First-principles data

- KNaTe (F-43m): DFT-LDA ΔH$_{mix}$ relative to K$_2$Te (Fm$\bar{3}$m) and Na$_2$Te (Fm$\bar{3}$m) 36.76 meV atom⁻¹
- ScBiSb2Te6 (Cm), sheet, 2 layers: rVV10 cleavage energy 0.44 J/m2
- WSeTe, neutral Te vacancy in a sheet, 36-atom cell: rSCAN (remark: doubtful) ionization potential (IP) 5.58 eV
- Ru2Cl3Br3 (Pm), neutral Br-on-Cl antisite (site 5 of 6), 32-atom cell: PBE+D3(BJ) average nearest-neighbor outward relaxation at the defect site -0.003 Å, displacement d$_{max}$ of the most displaced host atom 0.026 Å
- CsRbLu2Se4 (C2/m): GGA-PBE average volume per atom 31.0 Å^3/atom
- orthorhombic BiFeO$_6$PbTi (Imm2): mBJ largest local magnetic moment (spin contribution) 4.050 μB
- NaH (Fm-3m), Al substituting for Na, 1 in 16: GGA-PBE (remark: doubtful: it includes the strain energy of another functional's geometry) substitution energy 2.19 eV
- trigonal Al$_2$Ga$_3$InN$_6$ (P3m1), neutral gallium vacancy (site 2 of 3), 36-atom cell: WC (remark: doubtful: the moment doesn't fit the electron count, so bands are partly filled on this k-mesh) net spin magnetisation per cell 2.878 μB, largest local magnetic moment (spin contribution) 0.683 μB
- cubic AlNbRu$_2$ (110) surface (Fm$\bar{3}$m), 8.6 Å film: r²SCAN (remark: doubtful: it includes the strain energy of another functional's geometry) surface energy per unit area 2.77 J/m2
- RuO2 (P42/mnm), (100) surface, 11.2 Å film: GGA-PBEsol work function φ 5.69 eV [experiment: RuO2 (P42/mnm): work function = 4.95 eV (uniformly oxidised above 600 C)]
- Ga5AlP6 (P3m1), Zn substituting for Al, 1 in 4: GGA-PBE a-axis length 3.880 Å, length of lattice vector c 19.18 Å, mean dopant–neighbour distance over the 4 closest atoms 2.372 Å, change in average atomic volume -0.179 %
- trigonal germanium (P$\bar{3}$m1), substitutional indium dopant, 1 in 36: GGA-PBEsol a-axis length 4.018 Å, length of lattice vector c 6.624 Å, mean dopant–neighbour distance over the 4 closest atoms 2.561 Å, change in average atomic volume 0.336 %
- orthorhombic BrCoS (Pmmn): rev-vdW-DF2 average volume per atom 19.5 Å^3/atom
- Ni3Al4 (P-1): r²SCAN N(E) within ~0.4 eV of E$_F$ 0.480 states/eV per atom
- cubic lanthanum hexaboride (Pm$\bar{3}$m), calcium-on-lanthanum substitution, 1 in 4: r²SCAN (remark: doubtful) substitution energy 1.02 eV
- Ga2PSb (R3m), (11-20) surface, 6.2 Å film: GGA-PBE conduction band minimum below the vacuum level 4.72 eV
- trigonal ordered Mg$_{0.25}$Zn$_{0.75}$O (P3m1), silver-on-zinc substitution (site 4 of 6), 16.7% Ag: HSEsol calculated width of the largest electronic gap close to E$_F$ 0.610 eV, calculated energy gap between occupied and unoccupied states 0.000 eV, net spin magnetisation per cell 1 μB, largest local magnetic moment (spin contribution) 0.575 μB [experiment: Mg0.25Zn0.75O (alloy, wurtzite, P63mc): band gap = 3.8 eV (film, 300 K, optical absorption)]
- zinc blende gallium nitride (110) surface (F$\bar{4}$3m), 7.9 Å film: PBEsol+D3 conduction band minimum below the vacuum level 4.21 eV [experiment: GaN (P63mc): electron affinity = 4.1 eV]
- rhombohedral C$_5$GeSi$_6$ (R3), neutral silicon vacancy (site 1 of 4), 24-atom cell, from the pure elements: PET-OMat-S (machine-learned potential) formation enthalpy 4.45 eV
- Bi$_3$SbSe$_6$, atomically thin sheet: HSE06@PBE (remark: doubtful) conduction band minimum below the vacuum level 4.76 eV
- hexagonal TaTe$_4$W (P$\bar{6}$m2), neutral tantalum-on-tungsten antisite, 24-atom cell, from the pure elements: MACE-MPA-0 (machine-learned potential) (remark: doubtful: it includes the strain energy of another functional's geometry) formation enthalpy -0.65 eV
- cubic AgLaMg$_2$ (Fm$\bar{3}$m): PET-OMAD-S (machine-learned potential) average volume per atom 23.6 Å^3/atom
- orthorhombic platinum silicide (010) surface, 9.0 Å film: r²SCAN+rVV10 (remark: doubtful: it includes the strain energy of another functional's geometry) surface energy per unit area 1.85 J/m2
- monoclinic O$_8$SiSn$_2$Zr (Cm): GGA-PBE conduction-band effective mass 1.15 m0
- tetragonal As$_2$In$_6$P$_3$Sb (P$\bar{4}$m2), neutral native indium interstitial, 24-atom cell, from the pure elements: GGA-PBEsol (remark: doubtful) formation enthalpy 1.83 eV
- Ga5Al3N8 (P3m1), Hg substituting for Ga (site 2 of 5), 1 in 15: r²SCAN+D3(BJ)-ATM net spin magnetisation per cell 0.999 μB, largest local magnetic moment (spin contribution) 0.233 μB
- monoclinic Cd$_6$SeTe$_5$ (Cm): HSE06@PBE calculated E$_{gap}$ 1.32 eV
- ruthenium (11$\bar{2}$0) surface, 6.8 Å film: GGA-PBE surface energy per unit area 3.35 J/m2
- trigonal tellurium (0001) surface, 8.0 Å film: PET-OMat-S (machine-learned potential) surface energy per unit area 0.43 J/m2
- rhombohedral ordered Na$_{0.5}$Li$_{0.5}$NbO$_3$ (R3), barium-on-sodium substitution, 1 in 4: GGA-PBEsol calculated width of the largest electronic gap close to E$_F$ 2.484 eV, calculated energy gap between occupied and unoccupied states 0.000 eV
- tetragonal ordered PbTe$_{0.5}$S$_{0.5}$ (P4/mmm): B3LYP (remark: doubtful: it includes the strain energy of another functional's geometry) ΔH$_{mix}$ relative to PbS (Fm$\bar{3}$m) and PbTe (Fm$\bar{3}$m) 80.95 meV atom⁻¹
- tetragonal ordered Ga$_{0.6}$Al$_{0.4}$N (I$\bar{4}$m2): HSE calculated width of the largest electronic gap close to E$_F$ 3.911 eV, calculated energy gap between occupied and unoccupied states 3.911 eV [experiment: Ga0.6Al0.4N (alloy, wurtzite, P63mc): band gap = 4.22 eV (film, 295 K, optical transmission)]